First-principles data

PBE+U gives SrLa2NiO5 (I4/mcm) an a-axis lattice constant of 6.834 angstrom and a c-axis length of 11.63 angstrom. LDA predicts that ZrSnS₄ (P2/m) has an average volume per atom of 21.2 Å^3/atom. r2SCAN gives L12 PtPd₃ (Pm-3m) (at the lattice parameters of MnPd₃) a density of states within about 0.2 eV of the Fermi energy of 1.821 states/eV per atom and an average vF of 2.786 10⁵ m/s. PBE predicts that Al₄HfZrC₅ (R3m) ((11-20) plane strained biaxially by -3%) has a theoretical band-gap energy of 0.00 eV. r2SCAN+rVV10 gives cubic LaAlO₃ (Pm-3m) ((001) plane strained biaxially by +0.8%) an energy relative to the unstrained structure of 1.497 meV/atom and an average of the two in-plane principal stresses (tension taken as positive) of 3.199 GPa. PBEsol predicts that CuC₆ (P6/mmm) (at the lattice parameters of AuC₆) has an average nearest-neighbor distance of 1.655 angstrom and a ⟨dNN⟩ (Cu site, 12-fold coordination) of 3.086 angstrom. SevenNet-l3i5 (machine-learned potential) gives Pb₃Hf₂SnO₉ (P4/mmm) a ΔHf of -2.16 eV atom⁻¹. PBEsol predicts that CuPt-ordered InGaP2 (R3m) (+0.75% biaxial strain in the (0001) plane) has a mh* (harmonic average over directions) of 0.124 m_0. PET-OMat-S (machine-learned potential) predicts that tetragonal ZrO₂ (remark: without LO-TO splitting) has an ω_max(Γ) of 621 cm⁻¹. Measurements on it find a highest zone-centre phonon of 648 cm⁻¹ (tetragonal, powder, Raman spectroscopy). PBE predicts that Mn₃IrAl₃Sn (P-6m2) (-2.4% biaxial strain in (0001), no Poisson relaxation) has an average nearest-neighbor distance of 2.601 angstrom, a min. Ir–1NN distance of 2.628 angstrom and a maximum first-shell Ir–neighbour separation r_max of 2.738 angstrom. r2SCAN gives Fe₃Co₂Pd (P-3m1) a net magnetic moment μ of 2.20 μ_B/atom. r2SCAN predicts that A15 V₃Au (Pm-3n) (remark: doubtful: it includes the strain energy of another functional's geometry) has a ΔHf of -0.05 eV atom⁻¹.